Calculated properties

- KAgCdSe2 [P2/c]: r2SCAN+D4 mean electronic relative permittivity 4.905, long-wavelength refractive index (mean over directions) 2.215
- Ga4C3 [R-3m]: GGA-PBEsol calculated band gap 0.21 eV
- Pt5Se6Te4 [P3m1], +1.5% uniaxial strain along [11-20]: r2SCAN+D3(BJ) (remark: without LO-TO splitting) highest zone-center phonon 208 cm⁻¹
- Au3Ag2 [C2/m], -2.4% biaxial strain in the (001) plane: EAM (force field) (remark: without LO-TO splitting) highest zone-center phonon 162 cm⁻¹
- Cu2ZrS3 [C2/m]: PET-OMAD-S (machine-learned potential) shear modulus (Hill average) 21.68 GPa, Young's modulus (Hill average) 57.54 GPa, Poisson's ratio (Hill average) 0.327, longitudinal speed of sound in a polycrystal 4.185 km/s, transverse speed of sound in a polycrystal 2.121 km/s, elastic Debye temperature 269.8 K
- LiHg2GaTe4 [I-42m]: r2SCAN meta-GGA lowest optical phonon at the zone centre (negative if imaginary) 25.80 cm⁻¹
- SrAs2Se3S [P1]: PET-OMAD-S (machine-learned potential) volume 27.4 Å³ per atom
- Ba5Au2O8 [I4/mmm]: HSE06 hybrid DFT calculated band gap 2.87 eV
- MgO, -0.8% uniaxial strain along [110]: r2SCAN meta-GGA volume 9.2 Å³ per atom; vs observed: unstrained MgO (Fm-3m): volume = 9.33 Å³/atom (diffraction)
- Fe6SnPb5 [Imm2]: GGA-PBEsol volume 18.8 Å³ per atom
- Ti2W5 [R-3m]: PET-OMAD-S (machine-learned potential) formation energy -0.05 eV per atom
- Li4Mg2Cd2BiSb3 [Fmm2]: r2SCAN meta-GGA formation energy -0.55 eV per atom